DFT results

At the r2SCAN level, TaTi$_{5}$ (space group P$\bar{6}$2m) (ε_[0001] = +1.2%, uniaxial) shows a density of states within about 0.2 eV of the Fermi level of 1.355 states/eV per atom, an energy relative to the unstrained cell of 1.479 meV/atom and a uniaxial stress, positive in tension of 2.045 GPa.
According to LAK, Nb3Ir2 (space group P4/mmm) has a calculated band gap of 0.0 eV. Measurements on Nb0.6Ir0.4 (alloy) find a band gap of 0 eV (a metal, no gap).
According to SOGGA, NiAg8In5 (space group Amm2) has a density of states within about 0.4 eV of the Fermi level of 0.333 states/eV per atom.
At the r²SCAN+D3(BJ) level, Br (space group P21/c) shows a volume of 32 Å³/atom. Experimentally, Br (Cmce) has a volume of 31.89 Å³/atom (5 K, diffraction).
According to LDA, La3Cu (space group Imm2) (remark: doubtful: it includes the strain energy of another functional's geometry) has an energy relative to the Cmcm structure of 45.17 meV/atom.
At the SCAN+rVV10 level, Br$_{3}$ClCs$_{2}$Ge (space group Immm) (-2% isotropic strain within the (001) plane) shows an electron effective mass of 0.15 m_e.
At the WC level, rhombohedral KNbO$_{3}$ (space group R3m) (-1.5% isotropic strain within the (11$\bar{2}$0) plane) shows an electron effective mass of 0.42 m_e.
According to optB88-vdW, Pb$_{3}$S$_{4}$Zn (space group P4/mmm) (in the Pb$_{3}$CdS$_{4}$ lattice) has a calculated band gap of 0.4 eV.
According to MGGAC, ordered Al$_{1.5}$Ga$_{0.5}$Se$_{3}$ (space group Cm) (ε$_{biax}$ = +3% in the (001) plane, all other strains zero) has a calculated smallest direct gap of 3.233 eV.
According to LDA, AlO$_{6}$ScY$_{2}$ (space group R$\bar{3}$) (ε_[0001] = -0.8%, uniaxial) has an energy relative to the unstrained cell of 0.559 meV/atom and a uniaxial stress, positive in tension of -2.074 GPa.
According to PBEsol+DMFT, CoHf$_{5}$Zn$_{4}$ (space group P4/mmm) has a largest lasting moment of a d shell in the paramagnet of 0.410 μB, a largest instantaneous moment of a d shell of 1.500 μB and a mass enhancement of the quasiparticles of 1.145.
At the rVV10 level, SbScSeTe$_{2}$ (space group R3m) shows a hole mass (harmonic mean over directions) of 0.316 m_e, a shear modulus (Hill average) of 21.80 GPa, a Young's modulus (Hill average) of 54.80 GPa, an elastic constant C11 of 75.49 GPa and an elastic constant C12 of 23.50 GPa.